Ta2NbV3C3 [P3m1] | PET-OMat-S (machine-learned potential) | ΔHf -0.50 eV atom⁻¹
Ge3CO8 [C2] | MS-PBEl (remark: doubtful: it includes the strain energy of another functional's geometry) | ΔHf -1.38 eV atom⁻¹
Mn4Al3GaGe4 [I4mm] | PET-OMat-S (machine-learned potential) | Voigt–Reuss–Hill shear modulus 56.91 GPa | polycrystalline Young's modulus (Hill) 147.0 GPa | elastic constant C11 215.2 GPa | elastic constant C12 68.95 GPa | elastic constant C13 65.93 GPa | elastic constant C33 225.6 GPa
AgAlO2 [Pna2_1] | PET-OMat-S (machine-learned potential) | average volume per atom 13.2 Å3/atom [measured: volume = 12.73 Å³/atom (diffraction)]
Tl3TeBr [C2/m], biaxially strained by -1.5% in the (100) plane | HSE06 | first-shell Tl bond distance (max.) 4.190 Å | relative change in the (100) interplanar spacing 1.995 %
In3AlBi4 [P-43m] | r2SCAN (remark: without LO-TO splitting) | ω_max(Γ) 259 cm⁻¹
Zr3CN2 [P-62m] | PBEsol | lowest zone-center optical phonon frequency (negative if imaginary) 82.63 cm⁻¹ | phonon-limited basal-plane resistivity at 300 K 101.6 uOhm cm | phonon-induced electrical resistivity in the c direction at 300 K 45.66 uOhm cm | EPC constant λ 1.116 | mean free path of electrons at 300 K 1.657 nm
Cs2Cd2OSe2 [C2/m] | MACE-MPA-0 (machine-learned potential) | bulk elastic modulus 18 GPa
TiSnTe4 [P2221] | PBEsol | calculated bandgap 0.00 eV
MoMnIrNi [Pmmm] | r²SCAN+rVV10 (remark: doubtful) | net spin moment 0.44 μB/atom
Sn2Ge3S2Se3 [R3m], -2.25% uniaxial strain along [0001] | r2SCAN | strain energy per atom 0.526 meV per atom | stress along the uniaxial loading direction (positive for tension) -0.314 GPa
Ca2SnF8 [C2/m], with the lattice vectors of Sr2SnF8 | RS-DDH | calculated direct gap Eg,dir 10.01 eV
Zn2Y2Cu2As3P [Cm], biaxially strained by -2% in the (001) plane | r2SCAN | average volume per atom 18.7 Å3/atom
RuNi4Al5 [P4/mmm] | PBEsol | elastic constant C33 260.0 GPa | elastic constant C44 122.8 GPa | νH 0.280 | aggregate compressional wave velocity VP 6.839 km/s | vt (polycrystal) 3.779 km/s | elastic-constant Debye temperature TD 546.5 K
As2OSe2 [P2_1] | r²SCAN+D3(BJ) | theoretical density 4.891 g/cc | mean nearest-neighbor separation 2.154 Å | a 5.615 Å | b 4.394 Å | lattice constant c 9.053 Å | lattice angle β of the conventional cell 100.2 deg
LaNbSi3 [P6_3/mmc] | PBEsol (remark: without LO-TO splitting) | ω_max(Γ) 474 cm⁻¹
Rb2NaAlF6 [P-3m1] | SevenNet-l3i5 (machine-learned potential) | ΔHf -3.17 eV atom⁻¹
CoPd3 [P4/mmm], +2% biaxial strain parallel to (001), zero out-of-plane strain | HSE06 | calculated bandgap 0.00 eV
TaMo2N3 [R32] | r2SCAN | ΔHf -0.72 eV atom⁻¹
ZrTiZn [I4mm] | HSE06 | density of electronic states g(E) within roughly 0.2 eV on either side of the Fermi level 0.649 states/eV per atom | average Fermi velocity 3.942 10⁵ m/s
RbBrF2 [R-3m] | vdW-DF-cx | average volume per atom 26.0 Å3/atom
TiCo2In [Fm-3m] | MS1 (remark: doubtful) | density of electronic states g(E) within roughly 0.2 eV on either side of the Fermi level 0.777 states/eV per atom | average Fermi velocity 2.865 10⁵ m/s | spin polarization ratio near the Fermi energy -31.18 % | maximum local spin moment 1.143 μ_B
AuAlS2 [R-3m] | SG4 (remark: without LO-TO splitting) | ω_max(Γ) 477 cm⁻¹
BaCF [C2/m], biaxially strained by +1.2% in the (001) plane | r2SCAN | total (electronic + ionic) dielectric constant 8.6
ZnCdAs4 [P2/m] | PBEsol | calculated bandgap 0.00 eV
CsNaTe [P-6m2] | vdW-DF3-opt1 | average volume per atom 41.1 Å3/atom
Pb3Ge2Sn [Imm2] | r2SCAN | density of electronic states g(E) within roughly 0.2 eV on either side of the Fermi level 0.198 states/eV per atom
Pd4Si [Cmmm] | PBEsol | average volume per atom 14.9 Å3/atom
Pt2SSe [P-4m2] | PBEsol | calculated direct gap Eg,dir 0.251 eV
Zr2CdC [P6_3/mmc] | MS2 (remark: doubtful: it includes the strain energy of another functional's geometry) | ΔHf -0.60 eV atom⁻¹
CoAg2SnSe4 [I-4] | r2SCAN (remark: not the ground state) | average volume per atom 25.9 Å3/atom
PbMgSSe [P6_3mc], external pressure of 1 GPa | SCAN+rVV10 | average volume per atom 26.3 Å3/atom